Calculated properties

We ran DFT (LDA) on solid hydrogen peroxide (H2O2) (compare: mixture) and found that its V_LDA is 6.64 Å3/atom and its LDA formation energy is -0.822 eV/atom. In experiments on it, the volume is 8.24 Å³/atom (diffraction).

When Ni3SiSe (P21/m) (compare: mixture) is calculated with DFT (LDA), the V_LDA is 12.73 Å3/atom, the LDA formation energy is -0.479 eV/atom and the highest LDA on-site magnetic moment is 0.00 μB.

We ran DFT (LDA) on BeOs3Hf3Si2 (P-62m) (compare: mixture) and found that its V_LDA is 14.35 Å3/atom and its LDA formation energy is -0.827 eV/atom.

We ran DFT (LDA) on HgTlF3 (Pm-3m) (compare: mixture) and found that its V_LDA is 17.47 Å3/atom and its LDA formation energy is -1.606 eV/atom.